DFT results

NiRuWSi₃(112̄0) surface (No. 160), 7.8 Å thick by HSE => calculated VBM–CBM gap 0.00 eV
NaGeP (P63mc), (11-20) surface, 5.4 Å film by r²SCAN => calculated VBM–CBM gap 1.13 eV
Pt₂HfScSr(100) surface (No. 119), 4.5 Å thick by HSE => calculated VBM–CBM gap 0.00 eV
ZrB12 (Fm-3m) by LDA => calculated VBM–CBM gap 0.00 eV; vs lab value: band gap = 0 eV (a metal, no gap)
YNi2Zn (Pmma) by r²SCAN+rVV10 => calculated VBM–CBM gap 0.00 eV
Y2Pt4InAl (P-3m1) by WC => calculated VBM–CBM gap 0.00 eV
Ga₂Ba₃, (110)-oriented film, ca. 12 Å thick, outermost barium exchanged for europium by HSE => calculated VBM–CBM gap 0.00 eV
HfPd2In, (110) film, about 10 Å thick, with Al for the outermost In by mTASK => calculated VBM–CBM gap 0.00 eV
InCuO₃(112̄0) surface (No. 160), 5.1 Å thick by HSE => calculated VBM–CBM gap 1.44 eV
TiMo₅Nb₆ (No. 71) by rMS-RPBEl => calculated VBM–CBM gap 0.00 eV
SnPb₂S₃(010) surface (No. 59), 12.4 Å thick by HSEsol => calculated VBM–CBM gap 1.11 eV
Zn₂KCsAs₂(112̄0) surface (No. 164), 4.2 Å thick by r²SCAN => calculated VBM–CBM gap 1.67 eV
t-Na₃SbS₄ by HSE => calculated VBM–CBM gap 3.17 eV
AuBa₂S₂Cl (No. 12) by GW (G₀W₀@PBE) (remark: doubtful: the cells may differ in a second way, such as a distortion that only some of them made, so their differences needn't come from the stated change) => calculated VBM–CBM gap 3.67 eV
BaGe₃Te₄ (No. 6) by GW (G₀W₀@r²SCAN) => calculated VBM–CBM gap 0.79 eV
Sn₂IrRhBa(100) surface (No. 129), 4.6 Å thick by vdW-DF-cx => calculated VBM–CBM gap 0.00 eV
FePd2Zn (P4/mmm), (110) surface, 5.9 Å film by HSE12s => calculated VBM–CBM gap 0.00 eV
Ag₃PSe₄ (No. 31) by HLE17 => calculated VBM–CBM gap 1.09 eV
TaHf₂S₄Se₂ (No. 12), two-dimensional crystal, 4-layer-thick film by HSE06+D3(BJ) => calculated VBM–CBM gap 0.00 eV
Cu₂SrSiS₄(100) surface (No. 121), 12.3 Å thick by HSE03 => calculated VBM–CBM gap 2.40 eV; vs lab value: bulk Cu2SrSiS4 (trigonal): band gap = 3.4 eV
Al₅CuIr₄ (No. 123) by HSE => calculated VBM–CBM gap 0.00 eV
Co4InSn4Pb3 (Amm2) by r²SCAN+rVV10 => calculated VBM–CBM gap 0.00 eV
In3Ga2Te5 (I4/mmm) by HSE12 => calculated VBM–CBM gap 0.00 eV
ZnAg₄Ca₅, (101)-oriented film, approx. thickness: 7 Å, orientation: {510} (parent cubic basis), substitution: Cu for outermost Ag by HSE => calculated VBM–CBM gap 0.00 eV
MoSc₂O₆(001) surface (No. 136), 9.3 Å thick by HSE => calculated VBM–CBM gap 3.17 eV
BeTl2GeTe4 (I-42m), (001) surface, 6.5 Å film by HSE => calculated VBM–CBM gap 0.75 eV
AgCuTiF₈ (No. 156) by HSE12s => calculated VBM–CBM gap 0.00 eV
GeP (No. 164), two-dimensional crystal, 2-layer-thick film by rev-vdW-DF2 => calculated VBM–CBM gap 0.39 eV; vs lab value: bulk GeP (C2/m): band gap = 0.9 eV
CuNbTe₂(010) surface (No. 11), 3.8 Å thick by HSE => calculated VBM–CBM gap 0.60 eV
Ga₄Al₂Pd₃Ru₃ (No. 12) by r²SCAN => calculated VBM–CBM gap 0.00 eV
NaCs₃Te₄(010) surface (No. 71), 9.7 Å thick by HISS+SOC => calculated VBM–CBM gap 0.00 eV
Ga₄Sc₃Ge₂ (No. 189) by GGA-PBEsol => calculated VBM–CBM gap 0.00 eV